M'-yttrium tantalate (P2/c), N_O (3-fold site), x_N = 6.25%
functional: r²SCAN
calculated widest gap near the Fermi level: 2.449 eV
calculated gap between filled and empty levels: 1.282 eV
observed: YTaO4 (P2/c): optical gap 5.1 eV (at an unstated temperature, from absorption and luminescence, on a powder)

SrPbHf2O6 (Imm2), V_O⁰ (site 1 of 3), 30-atom host supercell
functional: HSE06
calculated widest gap near the Fermi level: 2.064 eV
calculated gap between filled and empty levels: 1.429 eV

Ba2InGaO5 (Ima2)
functional: DD-RSH-CAM
calculated widest gap near the Fermi level: 4.252 eV
calculated gap between filled and empty levels: 4.252 eV

Sr2SeBr2, Cl_Br in a sheet, 1 of 14 replaced
functional: HSE03
remark: doubtful: the step to a band edge, which was taken from another method's bands, may not hold here
calculated widest gap near the Fermi level: 4.075 eV
calculated gap between filled and empty levels: 4.075 eV

Mg2C (Fm-3m), Ag substituting for Mg, 1 in 16
functional: HSE06
calculated widest gap near the Fermi level: 1.570 eV
calculated gap between filled and empty levels: 0.000 eV

MgCd3Se2Te2 (Cmm2), Au_Cd (site 1 of 2), 1 of 12 replaced
functional: HSE06
calculated widest gap near the Fermi level: 1.189 eV
calculated gap between filled and empty levels: 0.000 eV

InGaSeTe (P6_3mc)
functional: PBEsol+D3(BJ)
calculated widest gap near the Fermi level: 0.476 eV
calculated gap between filled and empty levels: 0.476 eV

SiSSe (C2/m), Bi substituting for Si, 1 in 12
functional: HSE06+D3(BJ)
calculated widest gap near the Fermi level: 2.203 eV
calculated gap between filled and empty levels: 0.897 eV
net spin moment of the cell: 1 μB
largest spin moment on one atom: 0.251 μB